WC run on TiFePt2 (I4/mmm) finished: calculated electronic band gap = 0.00 eV
LDA run on epsilon-Fe2N-type CW₂, ε_biax = -2% in the (112̄0) plane finished: calculated electronic band gap = 0.00 eV [experimental value: unstrained CW2 (hexagonal): band gap 0 eV (a metal, no gap)]
mBJ run on Al₂GaInP₃Sb (Imm2) finished: calculated electronic band gap = 1.25 eV
HSE06 run on Mn4HgO5 (I4/m) finished: calculated electronic band gap = 0.00 eV
HSE06 run on Cd₂S₂SeSn (I4mm) finished: calculated electronic band gap = 0.00 eV
HSE06 run on CuInO₄Sb (Imma) finished: calculated electronic band gap = 0.00 eV
revM11 run on CdCN2 (R-3m) finished: calculated electronic band gap = 8.70 eV
v2-sregTM run on C₈H₅BrN₂O₆ (P1̄) finished: calculated electronic band gap = 2.60 eV
HSE06 run on As₃GaIn₄Sb₂ (Cm) finished: calculated electronic band gap = 0.15 eV
PBEsol run on CaMgO₁₀V₄ (Amm2) finished: calculated electronic band gap = 0.47 eV
evGW0@r²SCAN run on AsIn₃Se₄Zn (P1), P1 ordering, 39% unlike pairs finished: calculated electronic band gap = 1.70 eV
LDA run on GaSSe (P1) finished: calculated electronic band gap = 0.66 eV
r2SCAN run on Al₂As₃In₂P (Cmm2), ε_biax = -1.5% in the (001) plane finished: calculated electronic band gap = 1.42 eV
r2SCAN run on Ba₂Bi₃Na₈Sb (Pm) finished: calculated electronic band gap = 0.86 eV
HSE06@PBE run on AsGa₃In₃P₅ (P3m1) finished: calculated electronic band gap = 1.33 eV
HSE06 run on TiNb3CrN5 (Imm2) finished: calculated electronic band gap = 0.00 eV
HSE06 run on GeO₈Sn₃ (C222) finished: calculated electronic band gap = 3.35 eV
HSE06 run on B2 TiPd (Pm-3m), at 2.5 GPa finished: calculated electronic band gap = 0.00 eV
HSE06+D3(BJ) run on S₃Se₂TeZr₃ (P3m1), (0001) biaxial strain, ε∥ = +1.6%, ε⊥ = 0 finished: calculated electronic band gap = 0.00 eV
HSE06 run on AlCuTe₂ (I4̄2d), uniaxially strained by +1.6% along [100], zero transverse strain finished: calculated electronic band gap = 2.13 eV [experimental value: unstrained AlCuTe2 (I-42d): band gap 2.18 eV (single crystal, 80 K, absorption edge from transmission and reflection)]
MN15 run on Bi₂CaO₆ (P3̄1m), ε_biax = -0.5% in the (101̄0) plane finished: calculated electronic band gap = 4.43 eV
r²SCAN+D3(BJ) run on CdBi2S4 (R-3m), +1.5% uniaxial strain along [1-100], other dimensions held finished: calculated electronic band gap = 1.23 eV
HSE06 run on AgInSeS (R3m) finished: calculated electronic band gap = 0.61 eV
LMBJ run on O₃SnSr (Imma), (100) biaxial strain, ε∥ = +2%, ε⊥ = 0 finished: calculated electronic band gap = 3.11 eV [experimental value: unstrained O3SnSr (Pnma): band gap 3.93 eV]
PBEsol run on Cr₃Se₄ (P1̄), ε_biax = +1.5% in the (001) plane finished: calculated electronic band gap = 0.00 eV
PBEsol run on HfNiSi₄Zr₂ (Pm), ε_biax = -0.75% in the (010) plane finished: calculated electronic band gap = 0.00 eV
HSE12 run on CuPt₇ (Fm3̄m), 10 GPa finished: calculated electronic band gap = 0.00 eV
HSE06 run on InS₆Y₃ (Cmc2₁), -0.75% uniaxial deformation along [100] finished: calculated electronic band gap = 3.02 eV
LDA run on Mg₄SSe₂Te (C222), uniaxially strained by +1.6% along [001], zero transverse strain finished: calculated electronic band gap = 2.16 eV
mBJ run on CaZrNb2O8 (I-4m2) finished: calculated electronic band gap = 4.09 eV
HSE06+D3(BJ) run on LiH2I (P21/m) finished: calculated electronic band gap = 5.78 eV
HSE12s run on Na3TaSe3Te (Cmc21) finished: calculated electronic band gap = 1.91 eV